Calculated properties

Within PBE, InGaAlSb3 (space group P3m1) (remark: without LO-TO splitting) is found to have a top zone-centre optical mode of 305 cm⁻¹.
Au2Br2ClNa (space group P3m1, trigonal) (pressure: 0.5 GPa) was studied in PBE (remark: without LO-TO splitting), where its top zone-centre optical mode equals 153 cm⁻¹.
FeMoPPb (space group Pm) was studied in PET-OMat-S (machine-learned potential) (remark: without LO-TO splitting), where its top zone-centre optical mode equals 395 cm⁻¹.
Within PBE, an isolated sheet of P (remark: without LO-TO splitting) is found to have a top zone-centre optical mode of 460 cm⁻¹.
Within PBE, AlAs3GaIn (space group P3m1, trigonal) (ε_[11-20] = -0.75%, uniaxial) (remark: without LO-TO splitting) is found to have a top zone-centre optical mode of 348 cm⁻¹.
Si5Ge3 (space group P-43m) (at 1 GPa) was studied in PBEsol (remark: without LO-TO splitting), where its top zone-centre optical mode equals 473 cm⁻¹.
HfZrC2 (space group R-3m) (+2% biaxial strain in the (0001) plane, other dimensions held) was studied in PBEsol (remark: without LO-TO splitting), where its top zone-centre optical mode equals 651 cm⁻¹.
Sn2CGe (space group P-4m2) was studied in r²SCAN (remark: without LO-TO splitting), where its top zone-centre optical mode equals 478 cm⁻¹.
GaAl2Sb2As (space group P3m1) (+3% biaxial strain in the (10-10) plane, other dimensions held) was studied in PET-OMAD-S (machine-learned potential) (remark: without LO-TO splitting), where its top zone-centre optical mode equals 318 cm⁻¹.
Within PBEsol, AgTi2 (space group I4/mmm, tetragonal) (pressure: 1.5 GPa) (remark: without LO-TO splitting) is found to have a top zone-centre optical mode of 301 cm⁻¹.
AlClO (space group Pmmn, orthorhombic) was studied in MACE-MPA-0+D3(BJ) (machine-learned potential) (remark: without LO-TO splitting), where its top zone-centre optical mode equals 775 cm⁻¹.
1T-HfSe2 (space group P-3m1) (+1% biaxial strain in the (0001) plane) was studied in r²SCAN+rVV10 (remark: without LO-TO splitting), where its top zone-centre optical mode equals 217 cm⁻¹.
Within GFN1-xTB (tight binding), Mo3S8V (space group Imm2, orthorhombic) (remark: doubtful: it relaxed to a cell whose proportions differ from the given one's by over 8%; without LO-TO splitting) is found to have a top zone-centre optical mode of 408 cm⁻¹.
Within PBE, CdZnTe2 (space group R3m) (-2% biaxial strain in the (0001) plane) (remark: without LO-TO splitting) is found to have a top zone-centre optical mode of 166 cm⁻¹.
Within PBE, ordered InAs0.5Sb0.5 (space group P-4m2, tetragonal) (pressure: 1.5 GPa) (remark: without LO-TO splitting) is found to have a top zone-centre optical mode of 196 cm⁻¹.
Measurements on unstrained PbTe (Fm-3m) find a highest zone-centre phonon of 31.69 cm⁻¹ (300 K, zone-centre TO phonon). altaite (PbTe) (ε_[001] = +1.2%, uniaxial) was studied in r²SCAN (remark: without LO-TO splitting), where its top zone-centre optical mode equals 30 cm⁻¹.
ordered W0.4Mo0.6N (space group P-6m2, hexagonal) was studied in MACE-MPA-0 (machine-learned potential) (remark: without LO-TO splitting), where its top zone-centre optical mode equals 592 cm⁻¹.
Experimentally, CsO2 (I4/mmm) has a highest zone-centre phonon of 1137 cm⁻¹ (300 K, Raman). tetragonal CsO2 was studied in SevenNet-l3i5 (machine-learned potential) (remark: without LO-TO splitting), where its top zone-centre optical mode equals 1109 cm⁻¹.
Experiment gives unstrained S2Si (bulk chain structure of edge-sharing tetrahedra, Ibam) a highest zone-centre phonon of 630 cm⁻¹ (Raman). HP3-S2Si (-4.5% strain along [100], no Poisson relaxation) was studied in r²SCAN (remark: without LO-TO splitting), where its top zone-centre optical mode equals 559 cm⁻¹.
Within r²SCAN+D3(BJ), SSeSn (space group P-3m1, trigonal) (-2.4% (0001) biaxial strain) (remark: without LO-TO splitting) is found to have a top zone-centre optical mode of 350 cm⁻¹.
Within SevenNet-0 (machine-learned potential), AlGaInN3 (space group P3m1, trigonal) (remark: without LO-TO splitting) is found to have a top zone-centre optical mode of 709 cm⁻¹.
Within PET-OMAD-S (machine-learned potential), spinel S2Ti (pressure: 2 GPa) (remark: without LO-TO splitting) is found to have a top zone-centre optical mode of 380 cm⁻¹.
Experimentally, unstrained AlAs (zinc blende, F-43m) has a highest zone-centre phonon of 363 cm⁻¹ (Raman). Within PBEsol, AlAs (ε_[111] = -3%, uniaxial) (remark: without LO-TO splitting) is found to have a top zone-centre optical mode of 365 cm⁻¹.
Within LDA, SnBiBr (space group P3m1) (remark: without LO-TO splitting) is found to have a top zone-centre optical mode of 138 cm⁻¹.